DFT results

BaAg2ZnSi (Imm2); PET-OMat-S (machine-learned potential); formation energy per atom -0.16 eV atom⁻¹
Bi2LuO8Y (C2, No. 5), m/n superlattice, m = 1, n = 1; r2SCAN; volume per atom 13.0 A^3/atom
CoMn2RhZn4 (P4/mmm, No. 123), m/n superlattice, m = 1, n = 1; LDA; electronic density of states near the Fermi level (within about 0.4 eV) 0.694 states/eV per atom; spin polarization around the Fermi energy -46.59 %; highest spin magnetic moment among all atomic sites 3.219 μ_B; spin-orbit-induced magnetic anisotropy energy (positive for an easy axis) 0.023 meV per atom; uniaxial magnetocrystalline anisotropy constant Ku (positive for easy axis) 0.290 MJ/m³; M_orb for the most magnetic atomic species 0.031 μ_B
ordered ScHf2As0.5P0.5 (C2/m, No. 12), m/n superlattice, m = 2, n = 2; r2SCAN; calculated energy band gap 0.00 eV
ZnCdSe2 (R3m), 1 + 1 superlattice; r2SCAN; bulk modulus K 57 GPa
Cd2FeNiZn4 (P4/mmm, No. 123); PBEsol+SOC; electronic density of states near the Fermi level (within about 0.4 eV) 0.498 states/eV per atom; highest spin magnetic moment among all atomic sites 2.219 μ_B; max. abs. orbital moment on a single atom 0.086 μ_B
AgIn2 (P63/mmc, No. 194); HSE12s; volume per atom 22.9 A^3/atom [measured: AgIn2 (I4/mcm): volume = 22.17 Å³/atom (diffraction)]
ordered Sr0.5Ca0.5O (P-3m1, No. 164), m/n superlattice, m = 3, n = 3; PBEsol; volume per atom 15.2 A^3/atom
NbTa2W3 (R-3m, No. 166); PBEsol; electronic density of states near the Fermi level (within about 0.4 eV) 0.690 states/eV per atom; VRH shear modulus G 92.52 GPa; Young's modulus E in the Hill approximation 247.2 GPa; C11 395.4 GPa; C12 201.2 GPa; C13 175.5 GPa
IrNbSi (Pnma, No. 62); TM (remark: doubtful: it includes the strain energy of another functional's geometry); formation energy per atom -0.97 eV atom⁻¹
galena (lead(II) sulfide) (Fm-3m, No. 225); r2SCAN; VRH shear modulus G 32.25 GPa; Young's modulus E in the Hill approximation 81.61 GPa; C11 138.5 GPa; C12 17.65 GPa; C44 20.60 GPa; Poisson's ratio (Voigt–Reuss–Hill average) 0.265 [measured: shear modulus = 31.9 GPa (galena, 298 K, Voigt-Reuss-Hill average), Young's modulus = 70.2 GPa (300 K, from measured sound speeds, ultrasonic pulse-echo), C11 = 126.1 GPa (rock salt, 300 K), C12 = 29.8 GPa (galena, single crystal, 298 K), C44 = 25 GPa (galena, single crystal, 298 K), Poisson's ratio = 0.27 (polycrystal)]
Co2FeGa2Ir2Zn (P4mm, No. 99), m/n superlattice, m = 1, n = 1; r2SCAN; formation energy per atom -0.29 eV atom⁻¹
Pd3Al (Pm-3m); r2SCAN+rVV10 (remark: doubtful: it includes the strain energy of another functional's geometry); formation energy per atom -0.61 eV atom⁻¹
CoIr4Ni2Pt (P-4m2, No. 115), m/n superlattice, m = 2, n = 2; HSE06; calculated energy band gap 0.00 eV
V4W (I4/m, No. 87); AM05 (remark: doubtful: it includes the strain energy of another functional's geometry); formation energy per atom -0.03 eV atom⁻¹
LiSeSmTe (R3m, No. 160), m/n superlattice, m = 1, n = 1; PBEsol; mass per unit volume 5.870 g/cm3; mean nearest-neighbour (NN) spacing 2.894 angstrom; lattice parameter along the a axis 4.237 angstrom; unit-cell parameter c 19.86 angstrom; average distance from Se to its 6 nearest neighbors 2.874 angstrom; average distance from Te to its 6 nearest neighbors 3.040 angstrom
Al2SeSBrCl (Pm), 1 + 1 superlattice; HSE06+D3; calculated energy band gap 3.62 eV
W2IrPt (Pmm2), 3 + 3 superlattice; PBEsol; volume per atom 14.9 A^3/atom
Po2Bi2S, sheet, two layers, turned 180°, Po over Po; MS0; ionization energy 4.76 eV
GeNb2SiTa (Cmmm, No. 65), m/n superlattice, m = 2, n = 2; r2SCAN; mass per unit volume 9.596 g/cm3; mean nearest-neighbour (NN) spacing 2.563 angstrom; lattice parameter along the a axis 9.566 angstrom; b-axis lattice constant 9.592 angstrom; unit-cell parameter c 3.527 angstrom; average distance from Si to its 9 nearest neighbors 2.615 angstrom
Cu2LuScSi2 (P-6m2, No. 187), m/n superlattice, m = 2, n = 2; optB88-vdW; electronic density of states near the Fermi level (within about 0.4 eV) 0.415 states/eV per atom
GaSi2Y (P4/mmm, No. 123); r2SCAN+rVV10; electronic density of states near the Fermi level (within about 0.4 eV) 0.365 states/eV per atom
Al2LaO6Sc (P4/mmm, No. 123), m/n superlattice, m = 2, n = 2; LDA; calculated energy band gap 1.70 eV
BaCuSb (P63/mmc, No. 194); PET-OMat-S (machine-learned potential); formation energy per atom -0.69 eV atom⁻¹